crystal & space group & system & functional & remark & result & observed \\
\hline
MgSc$_{6}$Cu$_{5}$ & Cmmm, No. 65 & - & MACE-MPA-0 (machine-learned potential) & - & V/N 18.1 Å³/atom & - \\
Pb$_{3}$CdS$_{4}$ & Imm2, No. 44 & - & revTPSS & - & calculated max. energy gap near E$_{F}$ 0.946 eV; calculated ε(lowest unoccupied) − ε(highest occupied) 0.946 eV & - \\
ordered GaP$_{0.75}$Sb$_{0.25}$ & Amm2, No. 38 & $\mathrm{Ge_{P}}$ (site 1 of 2), 16.7% Ge substitution & PBEsol+D3(BJ) & - & calculated ε(lowest unoccupied) − ε(highest occupied) 0.000 eV & - \\
Rb$_{2}$TeO$_{2}$F$_{4}$ & I4/m, No. 87 & - & SevenNet-l3i5 (machine-learned potential) & - & C$_{44}$ 6.27 GPa; ν (Hill average) 0.250; longitudinal wave velocity of the polycrystalline aggregate 2.230 km s⁻¹; isotropic aggregate V$_{S}$ 1.287 km s⁻¹; Debye characteristic temperature from elastic data 154.7 K & - \\
Y2Ir4RhB4 & Fmmm & Pd substituting for Ir (site 1 of 2), 1 in 12 & DFT-PBEsol & - & energy of substitution 0.63 eV & - \\
LaCoSnN & P4/nmm, No. 129 & - & DFT-PBEsol & - & V/N 17.6 Å³/atom & - \\
Mg$_{2}$Si (dimagnesium silicide) & Fm-3m, No. 225 & $\mathrm{Zr_{Mg}}$, 6.25% Zr substitution & DFT-r2SCAN & doubtful: the moment doesn't fit the electron count, so bands are partly filled on this k-mesh & total spin magnetic moment of the cell 1.63 μB; maximum spin magnetic moment on a single atom 0.531 μB & - \\
zircon-type ScVO4 & I41/amd & Pt substituting for Sc, 1 in 6 & DFT (LDA) & - & calculated max. energy gap near E$_{F}$ 0.450 eV; calculated ε(lowest unoccupied) − ε(highest occupied) 0.450 eV & undoped ScVO4 (I41/amd): optical gap 3.49 eV (77 K, lowest band of the luminescence excitation spectrum) \\
Sr$_{2}$PtI & P2$_{1}$/m, No. 11 & - & DFT-r2SCAN & - & V/N 33.0 Å³/atom & - \\
Na7Ag5Sb4O16 & P2 & - & DFT-PBEsol & - & E$_{f}$ -1.27 eV atom⁻¹ & - \\
(101)-oriented Ta$_{2}$NbAl$_{2}$ surface & P4/mbm, No. 127 & 12.4 Å thick film & DFT (LDA) & - & mean density of states in a window of roughly ±0.2 eV centred on E$_{F}$ 0.544 states/eV per atom & - \\
Ga4TeS3 & Cm & I substituting for S (site 1 of 3), 1 in 12 & DFT (LDA) & doubtful: it includes the strain energy of another functional's geometry & energy of substitution 1.56 eV & - \\
Ti3VC2P2 & P3m1 & (11-20) surface, 4.7 Å film & DFT-PBEsol & - & surface energy per unit area 2.68 J/m2 & - \\
UPdSn & P6$_{3}$/mmc, No. 194 & $\mathrm{V_{Sn}}$ (q = 0), 36 atoms per supercell & DFT-PBEsol & - & average nearest-neighbor outward relaxation at the defect site -0.084 angstrom; maximum host-atom displacement Δr$_{max}$ 0.164 angstrom & - \\
Mg$_{2}$Cu$_{3}$Ga & P6$_{3}$/mmc, No. 194 & - & PET-OMat-S (machine-learned potential) & - & arithmetic mean of the Voigt and Reuss shear moduli 50.42 GPa; Young's modulus (Voigt–Reuss–Hill average) 127.3 GPa; C$_{11}$ 164.2 GPa; C$_{12}$ 52.76 GPa; C$_{13}$ 51.24 GPa; C$_{33}$ 166.2 GPa & - \\
CoPd$_{5}$As & P4/mmm, No. 123 & $\mathrm{As_{i}}$ (q = 0), 28 atoms per supercell & PBEsol+DMFT & - & maximum dynamically screened moment of a d shell in the paramagnetic state 1.896 μB; largest equal-time local magnetic moment of any d shell 2.021 μB & - \\
Mg$_{5}$Ni$_{3}$O$_{8}$ & R-3m, No. 166 & $\mathrm{V_{Mg}}$ (q = 0) (site 1 of 3), 32 atoms per supercell & DFT-r2SCAN & - & total spin magnetic moment of the cell 9.998 μB; maximum spin magnetic moment on a single atom 1.631 μB & - \\
La$_{3}$Pt$_{2}$In$_{3}$ & P-62m, No. 189 & - & DFT-HSE06 & - & mean density of states in a window of roughly ±0.2 eV centred on E$_{F}$ 0.575 states/eV per atom & - \\
(100)-oriented Pd$_{7}$AlGe$_{2}$ surface & I4/mmm, No. 139 & 4.0 Å thick film & DFT (LDA) & doubtful: it includes the strain energy of another functional's geometry & surface energy per unit area 1.79 J/m2 & - \\
hexagonal BaFeO$_{3}$ & - & $\mathrm{Si_{O}}$ (site 1 of 2), substituted fraction x = 1/18 & DFT-r2SCAN & doubtful & energy of substitution 1.57 eV & - \\
Hf$_{2}$ZrInC & P4/mmm, No. 123 & - & DFT-r2SCAN & - & unit-cell parameter a 4.492 angstrom; c lattice constant 4.584 angstrom & - \\
ordered Sn$_{0.4}$Ge$_{0.3}$Si$_{0.3}$ & Cm, No. 8 & - & DFT-r2SCAN & - & unit-cell parameter a 7.290 angstrom; b lattice parameter 4.216 angstrom; c lattice constant 17.50 angstrom & - \\
Y5InTe4 & I4/m & (001) surface, 9.1 Å film & mTASK & - & vacuum work function 2.26 eV & - \\
SnGe$_{5}$ & P-3m1, No. 164 & $\mathrm{Sn_{i}}$ (q = 0), 36-atom cell, Sn-rich growth conditions & DFT-PBEsol & doubtful: the cell, or its vacuum, may be too small for this result & E$_{f}$ 1.06 eV & - \\